With r²SCAN, we obtain for orthorhombic perovskite barium titanate a volume of 13.0 Å³/atom. Experimentally, BaTiO3 (Amm2) has a volume of 12.87 Å³/atom (diffraction).

With r²SCAN, we obtain for CrB-type GaSc a density of 4.78 g/cm3, an E_hull (compound itself excluded from the hull) of -35 meV atom⁻¹, an atomization energy per atom of 4.12 eV/atom and a N(EF) of 0.65 per eV per atom.